First-principles data

| Crystal | Space group | Method | Result | experimental value |
|---|---|---|---|---|
| BaReN₃ | C2/c, no. 15 | DFT-HSE06 | calculated smallest direct gap 2.92 eV | - |
| BaGa₂SiS₆ | P1, no. 1 | r²SCANh | calculated smallest direct gap 3.98 eV; calculated Eg^SOC 3.85 eV; mass density 3.56 g/cm³; energy relative to competing phases -12 meV atom⁻¹ | BaGa2SiS6 (alloy, R3): band gap 3.75 eV; BaGa2SiS6 (trigonal, R3): density 3.622 g/cm³ (calculated from lattice parameters, X-ray) |